Computed values

* In6TeS5, 2D slab, -0.75% uniaxial strain along a shortest lattice vector: DFT-PBE calculated smallest direct gap 2.063 eV
* orthorhombic Cs2ZnS2 [Ibam, #72]: HSE06@PBE calculated smallest direct gap 4.182 eV
* tetragonal Pb2TiSnO6 [P4mm, #99]: DFT-PBEsol calculated smallest direct gap 2.063 eV
* pyrochlore Cd2Ta2O7: DFT-PBEsol calculated smallest direct gap 2.428 eV
* trigonal ordered W0.75Mo0.25S0.5Se1.5 [P3m1, #156]: GFN1-xTB (tight binding) calculated smallest direct gap 1.334 eV
* trigonal ordered Cd0.5Hg0.5Se0.5Te0.5 [P3m1, #156], -1.5% uniaxial strain along [0001], other dimensions held: DFT-HSE06 calculated smallest direct gap 0.312 eV
* Cd3SnS2Se2 [P3m1], on the lattice of Cd3ZnS2Se2: RPBE calculated smallest direct gap 1.407 eV
* rhombohedral InAlS3 [R32, #155]: HSE06@PBE calculated smallest direct gap 2.756 eV
* tetragonal ordered CdS0.5Se0.5 [P-4m2, #115], +2% uniaxial strain along [100]: GW (G0W0@PBE) calculated smallest direct gap 1.238 eV
* tetragonal BiNbO4 [P-4m2, #115]: DFT-PBEsol calculated smallest direct gap 0.804 eV [measured: BiNbO4 (P-1): band gap = 3.36 eV (powder, diffuse reflectance)]
* CaZnCl4, sheet, +1.5% biaxial strain in its plane: HSE06@PBE calculated smallest direct gap 5.604 eV
* rhombohedral PbAl2ZrO6 [R32, #155]: B3LYP calculated smallest direct gap 4.488 eV